Simulation summary

A sheet of Si4H (with Cl for the outermost H) was studied in GGA-PBEsol, where its theoretical band-gap energy equals 0.5 eV.

The (001) surface of rock-salt ScP in Fm-3m (5.3 Å film) was studied in PW91, where its work function φ equals 4.1 eV.

Mg2Zn in C2/c was studied in GGA-PBE, where its cell volume per atom equals 20 Å³ per atom.

Within rev-vdW-DF2, MoSeTe in P63mc is found to have a theoretical direct band gap of 1.233 eV.

Within rev-vdW-DF2, the (110) surface of rock-salt InP in Fm-3m (7.7 Å film) is found to have a theoretical band-gap energy of 0.0 eV. Experimentally, bulk InP (sphalerite, F-43m) has a band gap of 1.35 eV (at Γ).

A neutral S-on-Cu antisite in sulvanite-type Cu3TaS4 in P-43m (32-atom cell) was studied in r²SCAN, where its total spin moment m_s of the cell equals 1 μB and its highest spin moment of any atom equals 0.195 μB.

Within r2SCAN+D3(BJ)-ATM, a wurtzite-derived magnesium germanium nitride(100) slab (11.0-Å-thick slab) is found to have a valence band maximum below the vacuum level of 5.0 eV.

Substitutional nitrogen on the oxygen site in layered lithium niobite (1 of 16 replaced) was studied in optB88-vdW (remark: doubtful: it includes the strain energy of another functional's geometry), where its substitution energy equals 2.9 eV.

Within HSE06@PBE, an ordered In0.5Al0.5P0.5As0.5(11-20) slab in P3m1, trigonal (6.2-Å-thick slab) is found to have a valence band maximum below the vacuum level of 5.7 eV.

Within GGA-PBE, AlB2-type VB2 in P6/mmm is found to have an a-axis lattice constant of 2.994 Å, a cell length c of 3.027 Å, a theoretical density of 5.127 g/cm3, an average nearest-neighbor distance of 1.918 Å and a shortest nearest-neighbor distance of 1.729 Å. Measurements on it find a = 3.001, c = 3.061 Å (AlB2 type) and a density of 5.1 g/cm³ (hexagonal, X-ray).

Within PET-OMat-S (machine-learned potential), ordered In0.6Al0.4P0.2As0.8 in Cm, monoclinic (remark: without LO-TO splitting) is found to have a highest phonon wavenumber at q = 0 (without LO–TO splitting) of 395 1/cm.

Within GGA-PBE, substitutional manganese on the nickel site in Co3Fe4Ni in Im-3m, cubic (1 of 4 replaced) is found to have a substitution energy of 0.1 eV.

CNbTa in P3m1, trigonal was studied in GGA-PBE, where its a-axis lattice constant equals 3.129 Å and its cell length c equals 4.974 Å.

Within r²SCAN, AsH2O10PZn4 in P1, triclinic is found to have a mixing energy relative to HZn2PO5 and HZn2AsO5 in the P-1 structure of 2.228 meV per atom.

an ordered Sn0.5Si0.5O2(010) slab in P21/c, monoclinic (9.1-Å-thick slab) was studied in GGA-PBEsol, where its valence band maximum below the vacuum level equals 7.8 eV.

silica in I-4, tetragonal was studied in GGA-PBE, where its cell volume per atom equals 16 Å³ per atom. As measured, SiO2 (P3121) has a volume of 12.58 Å³/atom (diffraction).

Within GGA-PBE, a (110)-oriented film of Ga2NbSc (with a thickness of about 8 Å) is found to have a work function φ of 3.7 eV.

a beta-gallium oxide(100) slab (6.0-Å-thick slab) was studied in vdW-DF2, where its valence band maximum below the vacuum level equals 7.4 eV.

fcc nickel was studied in GGA-PBEsol, where its a-axis lattice constant equals 3.463 Å. When Ni (Fm-3m) is measured, a = 3.524 Å (fcc).

The (100) surface of Cd2Hg3Se2Te3 in Imm2 (4.5 Å film) was studied in GGA-PBEsol, where its average nearest-neighbor distance equals 2.655 Å, its z_max − z_min of the slab's atomic positions equals 2.888 Å and its shortest nearest-neighbor distance equals 2.572 Å.

Within r2SCAN+rVV10, a 2D form of ordered Sn0.5Ge0.5SSe in Pm, monoclinic (1-layer) (remark: doubtful: it includes the strain energy of another functional's geometry) is found to have an enthalpy of formation of -0.3 eV per atom.

Within GGA-PBEsol, substitutional lithium on the copper site (next to 2 Au and 6 Bi) in AuBi3Cu2 in P-3m1, trigonal (25% Li-doped) is found to have an a-axis lattice constant of 4.420 Å, a cell length c of 15.87 Å, an average of the 8 shortest interatomic distances from the doping site of 2.851 Å and a relative change in volume per atom of 0.805 %.

Cu substituting for Ni in ScNi2 in Fd-3m (6.25% Cu) was studied in GGA-PBE, where its electronic DOS in a window of about ±0.4 eV centered on the Fermi energy equals 0.799 states/eV per atom.

Within GGA-PBE, an ordered Zr0.5Ti0.5Si2(010) slab in Amm2, orthorhombic (7.2-Å-thick slab) (remark: doubtful: it includes the strain energy of another functional's geometry) is found to have a specific surface energy of 1.9 J/m^2.

A sheet of NbO2 in P63/mmc (2 layers) was studied in LDA, where its electronic DOS in a window of about ±0.2 eV centered on the Fermi energy equals 0.723 states/eV per atom.

A neutral S-on-W antisite (next to 5 S and 1 Se) in a sheet of W2MoS5Se (27-atom cell) was studied in r²SCAN, where its thickness t measured between outermost atomic centres equals 3.374 Å, its average outward breathing displacement of the defect's nearest neighbours equals 0.056 Å and its maximum change in position of a host atom equals 0.129 Å.

Within GGA-PBE, HgK2O2 in I4/mmm, tetragonal (remark: doubtful: it includes the strain energy of another functional's geometry) is found to have an enthalpy of formation of -1.1 eV per atom.

A neutral antimony monovacancy (site 1 of 3) in BiSb3Te6 in Cm, monoclinic (30-atom supercell, referenced to the pure elements) was studied in MACE-MPA-0+D3(BJ) (machine-learned potential), where its formation enthalpy equals 1.1 eV.

Ag2In5 in C2/m, monoclinic was studied in PET-MAD-S 1.6 (machine-learned potential), where its bulk modulus B equals 51 GPa.

A sheet of InGaSSe in R3m (3 layers) was studied in PBE+D3 (remark: doubtful), where its valence band maximum below the vacuum level equals 4.8 eV.

Within HSE06@PBE, C6Si5Sn in P3m1, trigonal is found to have a theoretical widest DOS gap near the Fermi level E_F of 1.587 eV and a theoretical energy separation between the highest filled and lowest empty states of 1.587 eV.

Within GGA-PBEsol, hexagonal FeTe in P63/mmc is found to have an electronic DOS in a window of about ±0.4 eV centered on the Fermi energy of 0.904 states/eV per atom, a spin polarization near the Fermi level of -20.47 % and a highest spin moment of any atom of 1.540 μB. Experiment gives FeTe (P4/nmm) an ordered moment of 2 μB (for Fe).